compound	symmetry	case	method	calculated VBM–CBM gap [eV]	expt.
Cu₆Ni	-	slab cut parallel to the (001) plane, about 8 Å thick ({311} on the underlying cubic axes), with Ru for the outermost Cu	optB86b-vdW	0.0	-
CdCsBr₃ (101̄0) surface	#194	19.8 Å film	r2SCAN	3.7	bulk CdCsBr3 (P63/mmc): optical gap 4.1 eV (experimental value quoted from earlier work)
ordered Sn₀.₁₂₅Si₀.₈₇₅	#6	-	PBEsol	0.0	-
Al	-	slab cut parallel to the (0001) plane, about 12 Å thick, with Ge for the outermost Al	PBEsol	0.0	-
SnCu₂Mg₂Sb (100) surface	#31	4.3 Å film	vdW-DF-cx	0.0	-
ordered Si₀.₇₅Ge₀.₂₅ (010) surface	#44	6.4 Å film, hydrogen-capped	LDA	0.8	-
PtLi (112̄0) surface	#187	8.3 Å film	LDA	0.0	-
SnGeS4	I41/a	-	GW (G0W0@PBEsol)	2.0	-
Ga3Al2Sb5	R3m	(11-20) surface, 6.5 Å film	PBE	0.0	Al0.4Ga0.6Sb (alloy, F-43m): band gap 1.16 eV (300 K, cast ingot, p-type 8.6e17 to 2.8e18 cm-3, optical)
Cd₂PCl (112̄0) surface	#156	6.4 Å film	PBEsol	1.2	-
Mo4Se5S3	Cm	sheet, 2 layers	HSE06@PBE	1.7	-
TiHfPb₂O₆	#87	-	HSEsol	3.5	-
cuprite (Cu₂O)	-	-	PBE	0.5	band gap 2.2 eV (direct)
SnAgCu₂	#225	-	optB88-vdW	0.0	-
GaLuO₃	#155	-	HSE06	4.8	-
ZrSiC2	P63mc	-	PBEsol	0.8	-